Simulation summary

MoSnPtS6 (space group P3m1)
functional: SCAN
calculated energy band gap: 0.0 eV

C14H10N2 (space group P2_1/c, #14)
functional: B3PW91
calculated energy band gap: 3.8 eV

F6HfLi2 (space group P-31m, #162)
functional: HSE06
calculated energy band gap: 10.0 eV

Fe3Pd5 (space group Cmmm, #65), non-spin-polarized
functional: PBEsol+SOC
calculated energy band gap: 0.0 eV

Ga4Al4Se7S (space group P3m1), at 3 GPa
functional: B3PW91
calculated energy band gap: 1.9 eV

SSn (space group P2_1/m, #11)
functional: TASK
calculated energy band gap: 0.9 eV
observed: SSn (phase not stated): band gap = 1.1 eV (indirect, bulk)

Fe2Ge2Yb (space group I4/mmm, #139), non-spin-polarized
functional: PBEsol
calculated energy band gap: 0.0 eV
observed: Fe2Ge2Yb (I4/mmm): band gap = 0 eV (a metal, no gap)

C3LuN6Y (space group Cm, #8), lattice parameters set to YScC3N6 values
functional: HSE06
calculated energy band gap: 3.6 eV

Mo8Nb (space group I4/mmm, #139), +1% (001) biaxial strain
functional: PBEsol
calculated energy band gap: 0.0 eV

HgPSb (space group R3m, #160), lattice parameters set to HgAsP values
functional: HSE06
remark: doubtful: it relaxed to a cell whose proportions differ from the given one's by over 8%
calculated energy band gap: 0.8 eV

VWGe4 (space group C2/m), -1.6% biaxial strain in the (100) plane
functional: PBEsol
calculated energy band gap: 0.0 eV

HfS10Ti4 (space group P-3m1, #164)
functional: HSE06+D3(BJ)
calculated energy band gap: 0.9 eV

SrMg2P2O8 (space group R3m)
functional: HSE06
calculated energy band gap: 5.4 eV

CoMn5 (space group Amm2, #38)
functional: WC
calculated energy band gap: 0.0 eV

BaCuO2 (space group Cmmm)
functional: PBEsol+DMFT
calculated energy band gap: 1.5 eV

AgCrLiO4 (space group I-4, #82), +1.2% uniaxial strain parallel to [001]
functional: GW (G₀W₀@HSE06)
calculated energy band gap: 4.6 eV

VPd5Si (space group P4/mmm)
functional: r²SCAN+D3(BJ)-ATM
calculated energy band gap: 0.0 eV

MgPb2Se4Zn (space group Pm, #6)
functional: HSE06
calculated energy band gap: 2.1 eV

BaO12Sn4SrTi2 (space group I4mm, #107)
functional: M06-2X
calculated energy band gap: 5.3 eV

Hg3ZnS2Se2 (space group Cmm2)
functional: HSE06
calculated energy band gap: 0.7 eV

Ba4Ta2O9 (space group P63/m), +2.4% uniaxial strain along [1-100], other dimensions held
functional: LDA
calculated energy band gap: 3.8 eV

BaF6Mo (space group R-3, #148)
functional: MS-B86bl
calculated energy band gap: 0.0 eV

AlSiTa (space group P2_1/m, #11)
functional: PBEsol
calculated energy band gap: 0.0 eV

C4H10Se (space group P1)
functional: DD-r²SCANH
calculated energy band gap: 6.6 eV